At the DFT-PBEsol level, Ga2Au2Sn (P3m1) shows an enthalpy of formation of -0.06 eV atom⁻¹.

At the DFT (r2SCAN) level, CdB2GeO6 (R-3) shows an enthalpy of formation of -2.17 eV atom⁻¹.

At the OFR2 level, NbRe3Se6Te2 (P3m1) (remark: doubtful: it includes the strain energy of another functional's geometry) shows an enthalpy of formation of -0.26 eV atom⁻¹.

According to hybrid DFT (HSE06), SnBr2 (tin(II) bromide) (P-3m1) (remark: doubtful: it includes the strain energy of another functional's geometry) has an enthalpy of formation of -0.82 eV atom⁻¹. As measured, SnBr2 (Pnma) has a formation enthalpy of -265.8 kJ/mol (298 K).

According to hybrid DFT (HSE06), Cu4ZnGa3 (R-3m) has an enthalpy of formation of -0.06 eV atom⁻¹.

At the DFT (r2SCAN) level, Ca2Fe2Cu (Immm) (remark: not the ground state) shows an enthalpy of formation of 0.28 eV atom⁻¹.

According to PET-OMat-S+D3(BJ) (machine-learned potential), AgAuS (Ima2) (P1 order with 50% unlike pairs) has an enthalpy of formation of -0.01 eV atom⁻¹.

According to DFT-PBEsol, AuCu5Sn2 (Pmm2) has an enthalpy of formation of -0.04 eV atom⁻¹.

At the DFT (LDA) level, Ge2SnSiO8 (Pmmm) (remark: doubtful: it includes the strain energy of another functional's geometry) shows an enthalpy of formation of -2.25 eV atom⁻¹.

At the optB88-vdW level, SbAlF6 (R-3) (remark: doubtful: it includes the strain energy of another functional's geometry) shows an enthalpy of formation of -3.08 eV atom⁻¹.

At the hybrid DFT (HSE06) level, ZrAl2 (zirconium dialuminide) (P6222) shows an enthalpy of formation of -0.17 eV atom⁻¹. In experiments on ZrAl2 (P63/mmc), the formation enthalpy is -147 kJ/mol (298.15 K, value recommended from a review of earlier thermodynamic measurements).

At the hybrid DFT (HSE06) level, Hf2Zr2C3O (R-3m) shows an enthalpy of formation of -1.48 eV atom⁻¹.

According to OFR2, HfMoCN (P3m1) (remark: doubtful: it includes the strain energy of another functional's geometry) has an enthalpy of formation of -0.59 eV atom⁻¹.

According to DFT-PBEsol, BeAg2SnS4 (I-42m) has an enthalpy of formation of -0.42 eV atom⁻¹.

According to hybrid DFT (HSE06), Sr2LaO3F (P4/nmm) has an enthalpy of formation of -3.10 eV atom⁻¹.

At the hybrid DFT (HSE06) level, W2B3 (Cmcm) shows an enthalpy of formation of -0.19 eV atom⁻¹.

At the PET-MAD-S 1.6 (machine-learned potential) level, Y4SnN5 (I4/m) shows an enthalpy of formation of -1.53 eV atom⁻¹.

At the WC level, Mg2Zn3S4Te (R3m) (remark: doubtful: it includes the strain energy of another functional's geometry) shows an enthalpy of formation of -0.87 eV atom⁻¹.

At the PET-OMat-S+D3(BJ) (machine-learned potential) level, HfZr2Se6 (P-31c) shows an enthalpy of formation of -1.34 eV atom⁻¹.

At the DFT (LDA) level, PbMn2S6 (P-31m) (remark: not the ground state; doubtful: it includes the strain energy of another functional's geometry) shows an enthalpy of formation of -0.40 eV atom⁻¹.

According to hybrid DFT (HSE06), Ti2Ru (P-3m1) has an enthalpy of formation of -0.65 eV atom⁻¹.

According to DFT-PBEsol, Al5P3As2 (C2) has an enthalpy of formation of -0.52 eV atom⁻¹.

At the DFT-PBEsol level, RuMn3Ag2 (Pm) shows an enthalpy of formation of 0.39 eV atom⁻¹.

According to DFT (r2SCAN), La3LuPt4Sn2 (Amm2) has an enthalpy of formation of -1.19 eV atom⁻¹.

According to MS1, Ni2CuSn (P4/mmm) has an enthalpy of formation of -0.13 eV atom⁻¹.

According to DFT-PBEsol, Tl2MoBr5I (I4mm) has an enthalpy of formation of -0.76 eV atom⁻¹.

At the PET-OMAD-S (machine-learned potential) level, Al5InNP3As2 (Pm) shows an enthalpy of formation of -0.41 eV atom⁻¹.

At the DFT (r2SCAN) level, Pt2Sn3 (P21/m) shows an enthalpy of formation of -0.45 eV atom⁻¹.

At the SCAN+rVV10 level, Co3Pt2Ni3 (R-3m) (remark: doubtful: it includes the strain energy of another functional's geometry) shows an enthalpy of formation of -0.10 eV atom⁻¹.

At the DFT-PBEsol level, Ca3Cu2Cd2P4 (P-3m1) shows an enthalpy of formation of -0.74 eV atom⁻¹.

At the rev-vdW-DF2 level, Nb2Zr2CN3 (R-3m) shows an enthalpy of formation of -1.39 eV atom⁻¹.

According to PET-OMAD-S (machine-learned potential), NaCu3S2 (R-3m) has an enthalpy of formation of -0.30 eV atom⁻¹.